Calculated properties

[DFT (r2SCAN)] Cu2V (space group P6/mmm, No. 191): cell volume per atom = 11.9 Å3/atom
[DFT (r2SCAN)] HfN5Ti4 (space group I4/mmm, No. 139): cell volume per atom = 10.0 Å3/atom
[hybrid DFT (HSE06)] palladium diselenide (space group Pa-3, No. 205): cell volume per atom = 19.9 Å3/atom [observed: PdSe2 (Pbca): volume 21.20 Å³/atom (diffraction)]
[DFT (r2SCAN)] BaMgAsH (space group P3m1): cell volume per atom = 22.5 Å3/atom
[PET-OMat-S (machine-learned potential)] PtCo8 (space group I4/mmm): cell volume per atom = 11.5 Å3/atom
[DFT (PBEsol)] CoNbP (space group Pnma, No. 62): cell volume per atom = 12.4 Å3/atom
[DFT (PBEsol)] Sr5TeSe4 (space group I4/mmm): cell volume per atom = 31.2 Å3/atom
[PET-OMat-S (machine-learned potential)] As2Co2Nd (space group I4/mmm, No. 139): cell volume per atom = 16.8 Å3/atom
[PET-OMat-S (machine-learned potential)] Fe2NiB (space group Pnma): cell volume per atom = 9.7 Å3/atom
[DFT-LDA] AgSbSn (space group P3m1, No. 156): cell volume per atom = 24.0 Å3/atom
[DFT (r2SCAN)] CoRuCuAl3 (space group I4/mmm): cell volume per atom = 12.5 Å3/atom
[DFT (PBEsol)] AlCuNi (space group Cmcm, No. 63): cell volume per atom = 11.6 Å3/atom
[EAM (force field)] Co3NiTa4Ti8 (space group I4/mmm, No. 139): cell volume per atom = 16.1 Å3/atom
[MACE-MPA-0 (machine-learned potential)] AuKO2Rb4Te (space group P4/mmm, No. 123): cell volume per atom = 33.6 Å3/atom
[DFT (PBEsol)] SrPd2As4 (space group I4/mmm): cell volume per atom = 22.7 Å3/atom
[MACE-MPA-0 (machine-learned potential)] BaS2Sr2Te (space group Cc, No. 9): cell volume per atom = 33.4 Å3/atom
[DFT-LDA] AlAs2S8Sc (space group P-4, No. 81): cell volume per atom = 22.7 Å3/atom
[r2SCAN+SOC] AuMgPdZn (space group F-43m, No. 216): cell volume per atom = 15.4 Å3/atom
[PET-MAD-S 1.6 (machine-learned potential)] Ga3Hf2Tl6Zr (space group Fmmm, No. 69): cell volume per atom = 21.6 Å3/atom
[PET-OMAD-S (machine-learned potential)] BiZr (space group P4/nmm, No. 129): cell volume per atom = 24.4 Å3/atom [observed: BiZr (Cmcm): volume 24.80 Å³/atom (293 K, diffraction)]
[MACE-MPA-0 (machine-learned potential)] FeGe (space group Pm-3m): cell volume per atom = 11.7 Å3/atom [observed: FeGe (P213): volume 12.89 Å³/atom (diffraction)]
[DFT (PBEsol)] FrHO (space group Cmc21): cell volume per atom = 18.7 Å3/atom
[DFT (r2SCAN)] Hf2WPb (space group P4/mmm): cell volume per atom = 20.4 Å3/atom
[MACE-MPA-0 (machine-learned potential)] Au2In3P3Sb2 (space group Cm, No. 8): cell volume per atom = 22.4 Å3/atom